triclinic Ge$_{20}$H$_{46}$N$_{2}$O$_{2}$Zn$_{2}$ in P$\bar{1}$, #2 by LDA (remark: doubtful) => m$_{h}$* (harmonic average over directions) 1.635 mₑ
hexagonal SZn, +1.2% shear strain between [1-100] and [11-20] by GGA-PBEsol => electron effective mass m* 0.17 mₑ [measured: unstrained SZn (P63mc): electron mass = 0.28 m_e (experimental value quoted from Madelung's 1992 compilation)]
monoclinic HfS$_{3}$Se$_{3}$Zr$_{2}$ in Cm, #8, +1.6% biaxial strain in the (001) plane by HLE16 (remark: doubtful) => electron effective mass m* 0.93 mₑ
tetragonal Al$_{4}$CoNi$_{2}$Ta in P4/mmm, #123 by GGA-PBEsol => unit cell dimension a 3.952 Å, unit-cell edge length c 6.631 Å, theoretical density 7.458 g/cm3, mean NN distance 2.528 Å